{"formula": "NaCuO", "sg": "P4/mmm", "xc": "PBEsol", "bulk elastic modulus [GPa]": 65}
{"formula": "CdZn3Te4", "sg": "P-43m", "xc": "PBEsol", "bulk elastic modulus [GPa]": 48}
{"formula": "Mn6IrNi", "sg": "P4/mmm", "xc": "MACE-MPA-0 (machine-learned potential)", "bulk elastic modulus [GPa]": 126}
{"formula": "Zn4HfGeSi2N8", "sg": "P1", "xc": "PET-OMat-S (machine-learned potential)", "bulk elastic modulus [GPa]": 163}
{"formula": "C (carbon)", "sg": "R3̄", "xc": "r2SCAN", "bulk elastic modulus [GPa]": 377, "measured": "C (diamond, Fd-3m): bulk modulus = 442 GPa (ultrasonic measurement)"}
{"formula": "InCl (indium monochloride)", "sg": "Cmcm", "xc": "rev-vdW-DF2", "bulk elastic modulus [GPa]": 17}
{"formula": "SnSi₂C₃", "sg": "P3m1", "xc": "PBE", "bulk elastic modulus [GPa]": 157}
{"formula": "L10 NiPt", "xc": "PET-OMat-S (machine-learned potential)", "bulk elastic modulus [GPa]": 212}
{"formula": "BaCaF₄", "sg": "R3̄m", "xc": "revPBE+D3(BJ)", "bulk elastic modulus [GPa]": 59}
{"formula": "YSc2Al2P5", "sg": "R3m", "xc": "MACE-MPA-0 (machine-learned potential)", "bulk elastic modulus [GPa]": 94}
{"formula": "ZnSiO₃ (zinc metasilicate)", "sg": "R3c", "xc": "PET-OMat-S (machine-learned potential)", "bulk elastic modulus [GPa]": 230, "measured": "ZnSiO3 (clinopyroxene P21/c): bulk modulus = 68 GPa (high-pressure phase)"}
{"formula": "TiFe₂Pd", "sg": "P4mm", "xc": "MACE-MPA-0 (machine-learned potential)", "bulk elastic modulus [GPa]": 149}
{"formula": "Sn₂ZrHfO₆", "sg": "R3m", "xc": "MACE-MPA-0 (machine-learned potential)", "bulk elastic modulus [GPa]": 116}
{"formula": "CuGaHfTiO₆", "sg": "R3", "xc": "SevenNet-l3i5 (machine-learned potential)", "bulk elastic modulus [GPa]": 148}
{"formula": "Fe", "sg": "Fm-3m", "xc": "PBEsol", "remark": "doubtful", "bulk elastic modulus [GPa]": 317, "measured": "Fe (Im-3m): bulk modulus = 160 GPa (approximate)"}
{"formula": "Ru₃HgC", "sg": "Pm3̄m", "xc": "PET-OMat-S (machine-learned potential)", "bulk elastic modulus [GPa]": 227}